## triclinic Li2NiFe2O5 (P-1)
r2SCAN+U results
net moment: 1.0 μB/atom

## CuCrO2 (R-3m)
r2SCAN+U+rVV10 results
volume: 11 Å³/atom
measured: volume = 10.91 Å³/atom (diffraction)

## trigonal GeTc2O6 (P-31m)
HSE results
computed least direct gap: 3.13 eV
density: 6.79 g/cm³
energy above competing phases: 91 meV/atom

## hexagonal TiNb4Te8 (P63/mmc)
r²SCAN results
volume: 26 Å³/atom

## monoclinic InVO4 (P21/m)
DD-RSH-CAM with spin-orbit coupling results
computed band gap: 3.7 eV

## monoclinic YScHfSe5 (C2)
r2SCAN+rVV10 results
volume: 26 Å³/atom

## monoclinic FeIrGa (C2/m)
r2SCAN+rVV10 results
computed band gap: 0.0 eV

## t-ZrO2
r²SCAN results
bulk modulus: 188 GPa
measured: ZrO2 (P21/c): bulk modulus = 187 GPa (single crystal, average of single-crystal elastic constants from Brillouin scattering)